{"formula": "(112̄0) GaSb surface", "sg": "No. 166", "case": "film thickness 8.7 Å", "xc": "DFT-PBEsol", "electron affinity [eV]": 4.17, "experiment": "GaSb (cubic, F-43m): electron affinity = 4.06 eV (300 K)"}
{"formula": "(001) Zr₂BN surface", "sg": "No. 63", "case": "film thickness 4.8 Å", "xc": "hybrid DFT (HSE06)", "remark": "doubtful: it includes the strain energy of another functional's geometry", "surface energy [J/m²]": 2.66}
{"formula": "Y3Co3In", "sg": "Cmcm", "case": "Ga substituting for In, 1 in 6", "xc": "PBEsol+DMFT", "largest lasting moment of a d shell in the paramagnet [μB]": 0.425, "largest instantaneous moment of a d shell [μB]": 1.488}
{"formula": "Ga₂KRbH₂", "sg": "No. 8", "xc": "DFT-PBEsol", "volume [Å³ per atom]": 22.4}
{"formula": "(100) Cu₄Au₃Rh surface", "sg": "No. 12", "case": "film thickness 8.0 Å", "xc": "PET-MAD-S 1.6 (machine-learned potential)", "surface energy [J/m²]": 1.56}
{"formula": "Nb₂TiAs", "sg": "No. 82", "xc": "optB88-vdW", "density of states within about 0.4 eV of the Fermi level [states/eV per atom]": 0.844}
{"formula": "(112̄0) NbHf₃N₄ surface", "sg": "No. 166", "case": "film thickness 4.7 Å", "xc": "DFT-PBEsol", "density of states within about 0.2 eV of the Fermi level [states/eV per atom]": 0.645}
{"formula": "SrCaAg6", "sg": "Pmm2", "xc": "PET-OMat-S (machine-learned potential)", "shear modulus (Hill average) [GPa]": 15.48, "Young's modulus (Hill average) [GPa]": 40.64, "Poisson's ratio (Hill average)": 0.313, "longitudinal speed of sound in a polycrystal [km/s]": 2.877, "transverse speed of sound in a polycrystal [km/s]": 1.500, "elastic Debye temperature [K]": 174.7}
{"formula": "Bi₂La₃S", "sg": "No. 164", "xc": "hybrid DFT (HSE06)", "density of states within about 0.2 eV of the Fermi level [states/eV per atom]": 0.314}
{"formula": "Cu₄AuSi", "sg": "No. 12", "case": "Si_Au⁰, simulation box of 24 atoms", "xc": "DFT (r2SCAN)", "mean outward shift of the defect site's first shell of neighbours [Å]": -0.081, "largest shift of a host atom [Å]": 0.242}
{"formula": "Au₂Sc₂Ba₂Te₅Se", "sg": "No. 6", "xc": "DFT-PBEsol", "calculated band gap [eV]": 0.00}
{"formula": "(001) Ag₄Zr surface", "sg": "No. 71", "case": "film thickness 14.5 Å", "xc": "DFT-PBEsol", "density of states within about 0.2 eV of the Fermi level [states/eV per atom]": 0.467}
{"formula": "LaSr₂Te₃", "sg": "No. 164", "xc": "DFT (r2SCAN)", "energy of formation [eV per atom]": -1.95}
{"formula": "orthorhombic PtSi", "sg": "Pnma", "case": "Pd substituting for Pt, 25% Pd", "xc": "DFT-PBEsol", "lattice constant a [Å]": 5.561, "lattice constant b [Å]": 3.586, "lattice constant c [Å]": 5.938, "mean distance from the doped site to its 10 nearest neighbours [Å]": 2.659, "change in volume per atom [%]": -0.588}
{"formula": "(010) Ru₂Cr surface", "sg": "No. 62", "case": "film thickness 6.0 Å", "xc": "DFT-PBEsol", "net moment [μB per atom]": 0.22}
{"formula": "(110) Cd₂Sr surface", "sg": "No. 74", "case": "film thickness 8.5 Å", "xc": "DFT (LDA)", "work function [eV]": 3.29}
{"formula": "Ti5Si3", "sg": "P63/mcm", "case": "Au substituting for Ti (15-fold site), 1 in 20", "xc": "DFT (r2SCAN)", "density of states within about 0.4 eV of the Fermi level [states/eV per atom]": 0.648}
{"formula": "Cu₃Au₁₃", "sg": "No. 38", "case": "Va_Cu⁰ (next to 10 Au and 2 Cu), in the copper-rich limit, using a cell of 32 atoms", "xc": "MACE-MPA-0 (machine-learned potential)", "defect formation energy [eV]": 0.50}
{"formula": "Al2In3GaN2As4", "sg": "Cm", "xc": "hybrid DFT (HSE06)", "calculated band gap [eV]": 0.00}
{"formula": "(112̄0) Al₃Rh surface", "sg": "No. 194", "case": "film thickness 6.4 Å", "xc": "HISS", "density of states within about 0.2 eV of the Fermi level [states/eV per atom]": 0.286}
{"formula": "LaK₂RbI₆", "sg": "No. 146", "case": "Va_I⁰ (site 2 of 2), 30-atom simulation cell, with respect to the elemental phases", "xc": "hybrid DFT (HSE06)", "remark": "doubtful: it includes the strain energy of another functional's geometry", "defect formation energy [eV]": 3.55}
{"formula": "cubic SnBaO₃", "sg": "No. 221", "xc": "SevenNet-0 (machine-learned potential)", "volume [Å³ per atom]": 14.7, "experiment": "volume = 13.87 Å³/atom (diffraction)"}
{"formula": "Pd₂Pt₉Ti", "sg": "No. 123", "case": "Ti_Pt⁰ (site 1 of 4), 24-atom simulation cell, with respect to the elemental phases", "xc": "PET-MAD-S 1.6 (machine-learned potential)", "defect formation energy [eV]": -0.84}
{"formula": "(112̄0) Al₆Cu₃Co surface", "sg": "No. 156", "case": "film thickness 4.1 Å", "xc": "DFT (r2SCAN)", "mean distance to the nearest neighbour [Å]": 2.424, "distance between the film's outermost nuclei [Å]": 2.228, "shortest distance between two atoms [Å]": 2.338}